First-principles data

In experiments on Li2IrO3 (C2/m), the band gap is 0.34 eV (optical conductivity onset). According to DFT-HSE06, Li2IrO3 (C2/c) has a theoretical smallest direct band-gap energy E_g,dir of 1.73 eV, a bandgap calculated with spin–orbit coupling (SOC) of 1.55 eV and a theoretical min. direct gap (incl. SOC) of 1.58 eV.

At the DFT-r2SCAN level, orthorhombic CeCoH₅ (Cmcm) shows a theoretical smallest direct band-gap energy E_g,dir of 0.31 eV.

According to DFT-r2SCAN, rhombohedral Ba₂SrOs₃O₁₂ (R3̄m) has a theoretical smallest direct band-gap energy E_g,dir of 0.29 eV.

According to GW (G0W0 from r2SCAN), Cu2CdGeTe2S2 (C2) has a theoretical smallest direct band-gap energy E_g,dir of 0.96 eV, a bandgap calculated with spin–orbit coupling (SOC) of 0.92 eV and a theoretical min. direct gap (incl. SOC) of 0.92 eV.

According to GW (G0W0 from r2SCAN), monoclinic Cs₂U₂O₇ (C2/m) has a theoretical smallest direct band-gap energy E_g,dir of 3.72 eV, a bandgap calculated with spin–orbit coupling (SOC) of 3.19 eV and a theoretical min. direct gap (incl. SOC) of 3.19 eV.

Experimentally, AgAsSe2 (rocksalt (B1), Fm-3m) has a band gap of 0.9 eV. At the GW (G0W0 from HSE06) level, rhombohedral AgAsSe₂ (R3̄m) shows a theoretical smallest direct band-gap energy E_g,dir of 1.19 eV, a bandgap calculated with spin–orbit coupling (SOC) of 0.39 eV and a theoretical min. direct gap (incl. SOC) of 1.17 eV.

According to DFT-HSE06, cubic Na₃MnH₆ (Fm3̄m) has a theoretical smallest direct band-gap energy E_g,dir of 2.76 eV.

According to DFT-HSE06, FeMo2O8(O2) (P-1) has a theoretical smallest direct band-gap energy E_g,dir of 2.62 eV.

According to GW (G0W0 from HSE06), monoclinic AgCuGeSe₃ (Cc) has a theoretical smallest direct band-gap energy E_g,dir of 0.58 eV.

At the GW (G0W0 from HSE06) level, Cu2CdGeTe2Se2 (Fmm2) shows a theoretical smallest direct band-gap energy E_g,dir of 0.86 eV.

At the DFT-HSE06 level, BiCu2NpO2S2 (P4mm) shows a theoretical smallest direct band-gap energy E_g,dir of 1.17 eV.

Experimentally, CuInTe2 (I-42d) has a band gap of 1.0 eV. At the G0W0 from HSE06 level, chalcopyrite CuInTe₂ (cell and ions relaxed in r2SCAN+rVV10) shows a theoretical smallest direct band-gap energy E_g,dir of 1.23 eV.

At the GW (G0W0 from r2SCAN) level, monoclinic La₂MgTiO₆ (P2₁/c) shows a theoretical smallest direct band-gap energy E_g,dir of 5.23 eV, a bandgap calculated with spin–orbit coupling (SOC) of 5.21 eV and a theoretical min. direct gap (incl. SOC) of 5.21 eV.

When LaPO4 (P21/c) is measured, the band gap is 8.7 eV and the optical gap is 8.0 eV (host exciton creation energy near 10 K). At the GW (G0W0 from r2SCAN) level, monazite LaPO₄ shows a theoretical smallest direct band-gap energy E_g,dir of 8.80 eV, a bandgap calculated with spin–orbit coupling (SOC) of 8.66 eV and a theoretical min. direct gap (incl. SOC) of 8.77 eV.

At the DFT-HSE06 level, triclinic Mn₃CrP₆Te₂O₂₄ (P1) shows a theoretical smallest direct band-gap energy E_g,dir of 2.63 eV and a bandgap calculated with spin–orbit coupling (SOC) of 2.63 eV.

According to GW (G0W0 from r2SCAN), trigonal BaAg₂S₂ (P3̄m1) has a theoretical smallest direct band-gap energy E_g,dir of 2.20 eV, a bandgap calculated with spin–orbit coupling (SOC) of 2.19 eV and a theoretical min. direct gap (incl. SOC) of 2.19 eV.